Calculated properties

1. MgZnO₂ (space group P3m1), ε_[0001] = +2%, uniaxial: GGA-PBEsol volume 12 Å^3/atom
2. RbFeF₃ (space group Pm-3m): PET-OMat-S (machine-learned potential) (remark: not the ground state) volume 15 Å^3/atom
3. CaB2SnO6 (space group R-3), -1% biaxial strain in the (10-10) plane: GGA-PBE volume 11 Å^3/atom; vs measured: unstrained CaB2SnO6 (R-3): volume 10.96 Å³/atom (diffraction)
4. V₆OsGe (space group Pm-3): AM05 volume 13 Å^3/atom
5. MoAg₆ (space group Fm-3m), ε_[111] = -1.5%, uniaxial: MACE-MPA-0 (machine-learned potential) volume 20 Å^3/atom
6. MnP-type IrSi (space group Pnma): PET-OMat-S (machine-learned potential) volume 15 Å^3/atom; vs measured: volume 13.99 Å³/atom (diffraction)
7. In₃GaSb₄ (space group P-43m): r²SCAN volume 34 Å^3/atom
8. InGa₅SbAs₅ (space group P3m1), ε_biax = +2% in the (0001) plane: PET-MAD-S 1.6+D3(BJ) (machine-learned potential) volume 25 Å^3/atom